First-principles data

CaTi2O4-type magnesium aluminate by r2SCAN meta-GGA => hydrostatic pressure coefficient of the energy gap 53.5 meV/GPa, calculated change in band gap per unit volumetric strain -11.7 eV, calculated V(∂E_g^dir/∂V) -11.7 eV, bulk modulus of elasticity 218 GPa; vs measured: bulk modulus = 204 GPa (powder, X-ray diffraction in a helium-loaded diamond anvil cell)
gallium iodate (P6_3) by r2SCAN meta-GGA => hydrostatic pressure coefficient of the energy gap -45.7 meV/GPa, calculated change in band gap per unit volumetric strain 1.58 eV, calculated V(∂E_g^dir/∂V) 1.58 eV, bulk modulus of elasticity 34.6 GPa
BaPb2(CO3)2F2 (R-3m) by r2SCAN+rVV10 => hydrostatic pressure coefficient of the energy gap -16.7 meV/GPa, calculated change in band gap per unit volumetric strain 0.91 eV, calculated V(∂E_g^dir/∂V) 1.20 eV, bulk modulus of elasticity 54.4 GPa
Ba3PtAl10O20 (C2/m) by r2SCAN meta-GGA => hydrostatic pressure coefficient of the energy gap 13.8 meV/GPa, calculated change in band gap per unit volumetric strain -1.82 eV, calculated V(∂E_g^dir/∂V) -2.00 eV, bulk modulus of elasticity 131 GPa
K6Na2MnW6O24·12H2O (R-3m) by r2SCAN+U => hydrostatic pressure coefficient of the energy gap 46.7 meV/GPa, calculated change in band gap per unit volumetric strain -1.69 eV, calculated V(∂E_g^dir/∂V) -1.75 eV, bulk modulus of elasticity 36.3 GPa
CoSeO3·H2O (P2_1/c) by r2SCAN+U+rVV10 => hydrostatic pressure coefficient of the energy gap -27.2 meV/GPa, calculated change in band gap per unit volumetric strain 0.77 eV, log-log slope of magnetic moment versus volume 0.03, bulk modulus of elasticity 28.4 GPa
radium chloride (Fm-3m) by r2SCAN+rVV10 => hydrostatic pressure coefficient of the energy gap 109 meV/GPa, calculated change in band gap per unit volumetric strain -3.50 eV, calculated V(∂E_g^dir/∂V) -3.31 eV, bulk modulus of elasticity 32.1 GPa
Li2Mg2Si4O11 (P-1) by r2SCAN meta-GGA => hydrostatic pressure coefficient of the energy gap 37.2 meV/GPa, calculated change in band gap per unit volumetric strain -2.96 eV, calculated V(∂E_g^dir/∂V) -3.06 eV, bulk modulus of elasticity 79.5 GPa
CuFeF6 (Fm-3m) by r2SCAN+U => hydrostatic pressure coefficient of the energy gap 16.5 meV/GPa, calculated change in band gap per unit volumetric strain -1.90 eV, log-log slope of magnetic moment versus volume 0.11, bulk modulus of elasticity 115 GPa
Ca4As2S (I-42d) by r2SCAN meta-GGA => hydrostatic pressure coefficient of the energy gap -10.6 meV/GPa, calculated change in band gap per unit volumetric strain 0.50 eV, calculated V(∂E_g^dir/∂V) 0.50 eV, bulk modulus of elasticity 47.2 GPa
phenakite-type lithium zinc phosphate by r2SCAN meta-GGA => hydrostatic pressure coefficient of the energy gap 44.2 meV/GPa, calculated change in band gap per unit volumetric strain -3.82 eV, calculated V(∂E_g^dir/∂V) -3.82 eV, bulk modulus of elasticity 86.5 GPa
ZrRuZn4 (F-43m) by r2SCAN meta-GGA => hydrostatic pressure coefficient of the energy gap -1.0 meV/GPa, calculated change in band gap per unit volumetric strain 0.16 eV, calculated V(∂E_g^dir/∂V) -0.49 eV, bulk modulus of elasticity 155 GPa
BaAgRhF6 (P312) by r2SCAN meta-GGA => hydrostatic pressure coefficient of the energy gap 16.0 meV/GPa, calculated change in band gap per unit volumetric strain -0.80 eV, calculated V(∂E_g^dir/∂V) -0.66 eV, bulk modulus of elasticity 50.0 GPa
NaMnCrF6 (P321) by r2SCAN+U => hydrostatic pressure coefficient of the energy gap -38.9 meV/GPa, calculated change in band gap per unit volumetric strain 2.22 eV, calculated V(∂E_g^dir/∂V) 2.27 eV, log-log slope of magnetic moment versus volume 0.03, bulk modulus of elasticity 57.0 GPa
BaAg2ZrS4 (I222) by r2SCAN+rVV10 => hydrostatic pressure coefficient of the energy gap -107 meV/GPa, calculated change in band gap per unit volumetric strain 4.44 eV, calculated V(∂E_g^dir/∂V) 3.09 eV, bulk modulus of elasticity 41.5 GPa
AgPtTeO6 (C2/c) by r2SCAN meta-GGA => hydrostatic pressure coefficient of the energy gap 11.6 meV/GPa, calculated change in band gap per unit volumetric strain -1.06 eV, calculated V(∂E_g^dir/∂V) -2.01 eV, log-log slope of magnetic moment versus volume -0.70, bulk modulus of elasticity 91.4 GPa